{"formula": "Cs4BeSb2", "sg": "R-3m", "xc": "DD-RSH-CAM", "computed Eg (direct) [eV]": 2.387}
{"formula": "chalcopyrite AgGaS2", "sg": "I-42d", "case": "-0.75% uniaxial strain along [001]", "xc": "GGA-PBEsol", "remark": "without LO-TO splitting", "ω_max(Γ) [cm^-1]": 353, "expt.": "unstrained AgGaS2 (I-42d): highest zone-centre phonon 368.3 cm⁻¹ (E(TO) mode)"}
{"formula": "rhombohedral ZnAlSbTe", "sg": "No. 160", "xc": "TASK", "electron band mass [m₀]": 0.18}
{"formula": "rhombohedral magnesium cadmium zinc telluride MgCd5ZnTe7", "sg": "No. 160", "xc": "MACE-MPA-0 (machine-learned potential)", "elastic tensor component C44 [GPa]": 10.47, "ν (Hill average)": 0.339, "polycrystalline longitudinal sound velocity [km/s]": 3.140, "polycrystalline transverse sound velocity [km/s]": 1.551, "ΘD (elastic) [K]": 157.8}
{"formula": "In3GaP3Sb", "sg": "R3m", "case": "on the lattice of In3GaAs3Sb", "xc": "r²SCAN", "lowest q = 0 optical phonon frequency ν_opt (minus sign if imaginary) [cm^-1]": 42.24}
{"formula": "monoclinic yttrium scandium indium nitride Y3Sc2InN6", "sg": "No. 12", "case": "+3.6% uniaxial strain along [010], other dimensions held", "xc": "MACE-MPA-0+D3(BJ) (machine-learned potential)", "energy difference ΔE with respect to the unstrained lattice [meV per atom]": 16.26, "uniaxial stress (tension positive) [GPa]": 10.01}
{"formula": "cubic Nb-Rh compound NbRh", "sg": "No. 221", "xc": "LDA", "average DOS within approximately ±0.2 eV of the Fermi level [states/eV per atom]": 1.677, "average electron speed at the Fermi level [10⁵ m/s]": 4.139}
{"formula": "BaCaMo4O8", "sg": "Amm2", "case": "+3.6% uniaxial strain along [001], other dimensions held", "xc": "r²SCAN", "lowest q = 0 optical phonon frequency ν_opt (minus sign if imaginary) [cm^-1]": 82.85}
{"formula": "tetragonal Rb2Sc2F4Br3Cl", "sg": "No. 107", "xc": "GGA-PBEsol", "volume per atom [Å^3/atom]": 24}
{"formula": "tetragonal Ni-Cu-Zn compound Ni2CuZn4", "sg": "No. 139", "xc": "r²SCAN", "computed band gap [eV]": 0.0}
{"formula": "tetragonal SnCSi6", "sg": "No. 111", "xc": "GFN1-xTB (tight binding)", "volume per atom [Å^3/atom]": 20}
{"formula": "triclinic strontium gold fluoride SrAuF5", "sg": "No. 2", "xc": "HSE", "volume per atom [Å^3/atom]": 19}